Calculated properties

Calculations on Zr2SnSiO8 in I-4m2 (-1% biaxial strain in the (001) plane) with DFT-PBE yield a lattice strain perpendicular to the (001) planes of 0.700 %. With DFT-PBE, we obtain for GaN in P6_3/mmc, no. 194 a calculated band gap Eg of 1.17 eV. In experiments on GaN (hexagonal, P63mc), the band gap is 3.44 eV (298 K). With DFT-PBE, we obtain for HfO2 in Pca2_1, no. 29 a V/N of 11.3 Å³ per atom. As measured, HfO2 (P21/c) has a volume of 11.53 Å³/atom (diffraction). Calculations on SnTi2Ba3O9 in P4/mmm, no. 123 (at 4 GPa) with optB88-vdW yield an average electron effective mass of 0.64 m₀. Calculations on RuLaSi3 in I4mm, no. 107 with DFT-PBE yield a bulk resistivity × MFP, c direction of 12.46 10⁻¹⁶ Ω m². With GFN1-xTB (tight binding), we obtain for ordered AlP0.5As0.5 in P3m1, no. 156 (+1% biaxial strain in the (0001) plane) a V/N of 21.8 Å³ per atom. Calculations on Al2GaYO6 in R32, no. 155 with HSE06@PBE yield a calculated band gap Eg of 4.36 eV. Calculations on ordered Si0.25Ge1.75Mo in Pm, no. 6 (+0.5% biaxial strain in the (001) plane) with DFT-PBE yield a V/N of 16.0 Å³ per atom.